| compound | symmetry | case | method | result | experiment |
|---|---|---|---|---|---|
| manganese iron nitride (Mn3Fe2N3) | No. 139 | - | r²SCAN | volume 10.4 Å³/atom | - |
| Si3O6S | No. 35 | - | G0W0 with the Bethe-Salpeter equation (from r2SCAN) | calculated optical gap by G0W0 and the Bethe-Salpeter equation 1.34 eV; energy of the lowest direct exciton by G0W0 and the Bethe-Salpeter equation 1.39 eV; binding energy of the lowest singlet exciton on G0W0's levels 2.44 eV | - |
| Ba5Zr2Ti2WN10 | No. 75 | wavelength: 1550, thickness: 10 | r2SCAN+rVV10 | yellowness b* -9; chroma C* 10; share of sunlight that a flat surface absorbs 76 %; transmittance of daylight through a film 10 nm thick 81 %; width of the hyperbolic range of photon energy 0.00 eV; contrast of the reflectance between polarisations at 1550 nm 50 points | - |
| MgRhIn2 | Fm-3m | - | r²SCAN | width of the hyperbolic range of photon energy 0.00 eV; chroma C* 9; lightness L* 75; redness a* -4; yellowness b* 8; least plasma energy over polarisations 6.04 eV | - |
| iron(III) arsenate | No. 65 | - | r2SCAN+U | shear modulus 117 GPa; Young's modulus 297 GPa | - |
| BiSbTe3 | No. 160 | - | r2SCAN+rVV10 | density 6.98 g/cm³; energy above competing phases 2 meV/atom; cohesive energy 2.77 eV/atom | - |
| lanthanum scandium selenide (LaScSe3) | No. 62 | - | r²SCAN | net moment 0.00 μB/atom | - |
| nickel platinum sulfide (NiPtS2) | No. 47 | (011) slab, without spin polarization | r²SCAN | surface energy 0.93 J/m2 | - |
| tin monoarsenide | No. 194 | - | r²SCAN | volume 24.2 Å³/atom | - |
| AgGaGe2P4 | No. 82 | - | r²SCAN | energy of formation -0.14 eV/atom | - |
| CsZnTh2SbTe4 | No. 140 | - | r²SCAN | density 7.06 g/cm³; energy above competing phases 130 meV/atom; cohesive energy 3.93 eV/atom; states at Fermi level 0.25 per eV per atom | - |
| VSi2 | Fddd | - | GGA-PBEsol | volume 12.4 Å³/atom | VSi2 (P6422): volume 12.82 Å³/atom (diffraction) |